r²SCAN gives tetragonal BaIn$_{2}$Al$_{2}$ (P4/nmm) (spin polarisation off) a volume of 26.7 Å³ per atom.
r2SCAN+rVV10 predicts that Ca7F12 (P-1) has a volume of 14.8 Å³ per atom.
r²SCAN gives tetragonal ThSiTe (I4/mmm) a volume of 26.9 Å³ per atom.
r²SCAN predicts that LaIrH2 (Cmcm) has a volume of 14.1 Å³ per atom.
r2SCAN+rVV10 gives Ruddlesden-Popper Sr2ZrO4 (I4/mmm) a volume of 15.3 Å³ per atom.
r2SCAN+rVV10 gives monoclinic TlBrF$_{4}$ (P2$_{1}$/c) a volume of 17.3 Å³ per atom.
r²SCAN predicts that cubic Sc$_{3}$Sb (Pm$\bar{3}$m) has a volume of 22.8 Å³ per atom.
r²SCAN gives trigonal YCuZnP$_{2}$ (P3m1) a volume of 17.7 Å³ per atom.
r²SCAN gives Na2BeTiO4 (Pc) a volume of 11.9 Å³ per atom.
In the lab, Na2Al2O(BO3)2 (P-31c) shows a volume of 11.78 Å³/atom (diffraction). r²SCAN gives trigonal Na$_{2}$Al$_{2}$O(BO$_{3}$)$_{2}$ (P312) a volume of 11.8 Å³ per atom.
GGA-PBE gives Zr2AlC MAX phase (P63/mmc) a volume of 17.4 Å³ per atom.
r2SCAN+rVV10 gives orthorhombic ordered In$_{0.25}$Ga$_{0.5}$Al$_{0.25}$Sb (Pmn2$_{1}$) a volume of 30.1 Å³ per atom.